Calculated properties

At the SCAN level, KHF2 in I4/mcm, No. 140 shows a theoretical band gap Eg of 8.29 eV. According to LDA, Pb2SeTe in P21/m, No. 11 has a theoretical band gap Eg of 0.45 eV. As measured, PbSe0.5Te0.5 (alloy, Fm-3m) has a band gap of 0.3 eV (300 K, optical gap). According to PBE+D3(BJ), MoVS4 in P-6m2, No. 187 (+1% uniaxial deformation along [1-100]) has a theoretical band gap Eg of 0.00 eV. At the MACE-MPA-0 (machine-learned potential) level, PbSi6C7 in R3m shows a VRH shear modulus G of 121.1 GPa, a VRH Young's modulus of 303.2 GPa, an elastic stiffness c11 of 388.1 GPa, an elastic stiffness c12 of 119.9 GPa, an elastic stiffness c13 of 99.22 GPa and an elastic stiffness c33 of 419.2 GPa. At the WC level, YAlN2 in R-3m shows a volume per atom of 11.3 A^3/atom. At the WC level, GaAlNP in Pmm2, No. 25 (remark: doubtful) shows a N(E) within ~0.2 eV of EF of 0.042 states/eV per atom. At the r²SCAN+D4 level, BiSbS3 in C2 (+3% biaxial strain in the (001) plane, other dimensions held) (remark: doubtful: the k-points may have missed a band edge, or a crossing of bands) shows an electron effective mass of 0.59 m_0. At the MACE-MPA-0 (machine-learned potential) level, WMoB4 in P63mc shows an energy relative to the P-3m1 ordering with 14% unlike pairs of 3.259 meV per atom. At the PET-MAD-S 1.6 (machine-learned potential) level, TaNbC2 in P-6m2, No. 187 shows a frequency of the lowest Γ-point optical mode (negative values denote imaginary frequencies) of 188.5 cm^-1. According to PBE, PbSiP2 in R3m has a theoretical minimum direct energy gap of 0.614 eV. According to PBE, Ti2WMoSi4 in Pm, No. 6 (biaxially strained by +2% in the (001) plane) has a maximum distance from Mo to its first-shell neighbors of 2.644 Å and a strain component in the direction normal to (001) of -1.767 %. At the GW (G0W0@PBE) level, HgMg2SeTe2 in P3m1, No. 156 (under biaxial strain of +2.4% in the (0001) plane, other dimensions fixed) shows a theoretical band gap Eg of 0.78 eV. At the Stillinger-Weber (force field) level, zinc-blende ZnS in F-43m, No. 216 (biaxially strained by +2% in the (111) plane) shows a strain energy Es of 4.576 meV per atom and an average in-plane stress (tensile positive) of 1.882 GPa. At the MACE-MPA-0 (machine-learned potential) level, Cs2PbSnI6 in P4/mmm shows a frequency of the lowest Γ-point optical mode (negative values denote imaginary frequencies) of -33.22 cm^-1. According to PET-OMat-S (machine-learned potential), RuNiSi4 in R-3m, No. 166 has a volume per atom of 14.3 A^3/atom. At the MACE-MPA-0+D3(BJ) (machine-learned potential) level, cubic perovskite YAlO3 shows a B0 of 203 GPa. In the lab, YAlO3 (Pnma) shows a bulk modulus of 192 GPa (isothermal equation of state from diffraction to 8.8 GPa). At the HSE06@PBE level, a nanosheet of In3TeSeS shows a theoretical band gap Eg of 2.15 eV. According to PBE, AgMo7 in Im-3m, No. 229 has a volume per atom of 15.9 A^3/atom. At the PBE0@PBE level, a sheet of WSTe shows a theoretical minimum direct energy gap of 2.664 eV. According to PET-OMat-S (machine-learned potential), NbCoAl10 in R-3, No. 148 has a volume per atom of 15.5 A^3/atom. At the r²SCAN level, K5CoO4 in Pmn21, No. 31 shows a magnetic moment per atom of 0.00 μ_B/atom. According to PBE+D3(BJ), InOBr in Pmmn, No. 59 (+1.5% uniaxial deformation along [010]) has a frequency of the lowest Γ-point optical mode (negative values denote imaginary frequencies) of 50.28 cm^-1, a mean clamped-ion dielectric constant of 4.200 and a n∞ (orientational average) of 2.050. According to rev-vdW-DF2, WMoSe2Te2 in P-6m2, No. 187 (under biaxial strain of +1% in the (0001) plane, other dimensions fixed) has a strain energy Es of 2.526 meV per atom and an average in-plane stress (tensile positive) of 1.846 GPa. At the PBEsol level, NaCrS2 in P-3m1, No. 164 shows an elastic stiffness c44 of 30.96 GPa, a largest single-site spin moment (m_max) of 2.878 Bohr magnetons, a polycrystalline Poisson's ratio ν (Hill average) of 0.255, a polycrystalline longitudinal elastic wave velocity vl of 5.948 km/s, a polycrystalline shear wave velocity of 3.413 km/s and a Debye temperature from elastic wave velocities of 434.9 K. Measurements on NaCrS2 (R-3m) find an ordered moment of 2.48 μB (for Cr, powder neutron diffraction).